With GGA-PBEsol, we obtain for Hf₄WN₅ (I4/mmm) (remark: doubtful) a near-Fermi-level density of states (DOS, window half-width ≈ 0.2 eV) of 0.346 states/eV per atom.
With GGA-PBE, we obtain for Pt₄Pd₂Ge₃ (Amm2) (cell parameters taken from Pt₄Ni₂Ge₃) a near-Fermi-level density of states (DOS, window half-width ≈ 0.2 eV) of 0.252 states/eV per atom.
Calculations on KHg4As3 (P4/mmm) with PBE+D3(BJ) yield a near-Fermi-level density of states (DOS, window half-width ≈ 0.2 eV) of 0.352 states/eV per atom.
With RPBE, we obtain for K₂AgGaH₆ (Fm3̄m) (pressurized to 3 GPa) a near-Fermi-level density of states (DOS, window half-width ≈ 0.2 eV) of 0.094 states/eV per atom.
With r²SCAN, we obtain for D022-TiGa₃ ([110] axis strained uniaxially by -3%) a near-Fermi-level density of states (DOS, window half-width ≈ 0.2 eV) of 0.305 states/eV per atom, an average electron speed at the Fermi level of 6.451 10⁵ m/s, a strain-induced change in total energy of 12.70 meV/atom and an applied uniaxial stress (σ > 0 for tension) of -9.087 GPa.
With GGA-PBEsol, we obtain for PdPtSbNa (P3m1) a near-Fermi-level density of states (DOS, window half-width ≈ 0.2 eV) of 0.538 states/eV per atom and an average electron speed at the Fermi level of 5.019 10⁵ m/s.
Experimentally, FeAl (Pm-3m) has an ordered moment of 0 μB (for Fe). With GGA-PBE, we obtain for iron monoaluminide (Pm3̄m) a near-Fermi-level density of states (DOS, window half-width ≈ 0.2 eV) of 1.098 states/eV per atom, an average electron speed at the Fermi level of 3.074 10⁵ m/s, a spin polarization near the Fermi level of -78.05 % and a maximum local spin moment of 0.814 μ_B.
Calculations on CdCuO2 (P-4m2) with GGA-PBEsol yield a near-Fermi-level density of states (DOS, window half-width ≈ 0.2 eV) of 0.246 states/eV per atom and an average electron speed at the Fermi level of 4.798 10⁵ m/s.